DFT results

| Formula | Symmetry | Functional | Remark | Enthalpy of formation [eV/atom] | measured |
|---|---|---|---|---|---|
| trigonal CdPtF<sub>6</sub> | P-31c | TM | doubtful: it includes the strain energy of another functional's geometry | -1.74 | - |
| hexagonal SiSe<sub>2</sub> | P6<sub>3</sub>/mmc | MACE-MPA-0 (machine-learned potential) | doubtful: it includes the strain energy of another functional's geometry | 0.06 | SiSe2 (Ibam): formation enthalpy -180 kJ/mol (298 K, thermochemical tables) |
| ordered In0.25Ga0.25Al0.5P | R3m | AM05 | - | -0.40 | - |
| PbReF6 | R-3m | HSE06 hybrid DFT | - | -2.32 | - |
| C2CuN2Se2 | C2/m | rVV10 | - | 0.39 | - |
| Mg4Rh2CoAu | R-3m | r2SCAN meta-GGA | - | -0.38 | - |
| orthorhombic Ba<sub>2</sub>IrPtIn<sub>4</sub> | Amm2 | PET-OMat-S (machine-learned potential) | - | -0.51 | - |
| Sr2Ni4Mg3Zn3 | P6/mmm | PET-OMat-S (machine-learned potential) | - | -0.14 | - |
| hexagonal LiICl<sub>2</sub> | P6<sub>3</sub>/mmc | MACE-MPA-0 (machine-learned potential) | - | -1.09 | - |
| Sc3GaO | Pm-3m | BEEF-vdW | doubtful: it includes the strain energy of another functional's geometry | -1.52 | - |
| monoclinic Fe<sub>13</sub>Co<sub>2</sub> | C2/m | PET-OMat-S (machine-learned potential) | - | -0.02 | - |
| orthorhombic Hf<sub>3</sub>Ru<sub>4</sub>Ge<sub>4</sub> | Immm | PET-OMAD-S (machine-learned potential) | - | -0.59 | - |
| ScAuGa | P-6m2 | PET-OMAD-S (machine-learned potential) | - | -0.79 | - |
| orthorhombic CsTlCu<sub>2</sub>Br<sub>4</sub> | I222 | PET-OMat-S (machine-learned potential) | - | -0.92 | - |
| BaHfAs2O8 | C2/m | r2SCAN meta-GGA | - | -2.47 | - |
| Cd3Zn5Se4Te4 | R3m | PET-OMat-S (machine-learned potential) | - | -0.53 | - |
| cubic Nb<sub>6</sub>GaPt | Pm-3 | r2SCAN meta-GGA | - | -0.36 | - |
| cubic LiCu<sub>3</sub> | Pm-3m | DFT-LDA | - | -0.01 | - |
| hexagonal Mo<sub>4</sub>AgGeC<sub>2</sub> | P-6m2 | MS-B86bl | - | 0.05 | - |
| monoclinic CaMgAg<sub>2</sub>Au<sub>3</sub> | C2 | r2SCAN+SOC | - | -0.48 | - |
| trigonal Hf<sub>3</sub>Ta<sub>2</sub>VN<sub>6</sub> | P3m1 | DFT (PBEsol) | doubtful | -1.54 | - |
| cubic Ba<sub>2</sub>SrMnO<sub>6</sub> | Fm-3m | rMS-RPBEl | doubtful: it includes the strain energy of another functional's geometry | -2.01 | - |
| orthorhombic RuCo<sub>4</sub>Ni | Amm2 | DFT (PBEsol) | - | 0.08 | - |
| KBi2NbSe6 | C2/m | SevenNet-0 (machine-learned potential) | - | -0.62 | - |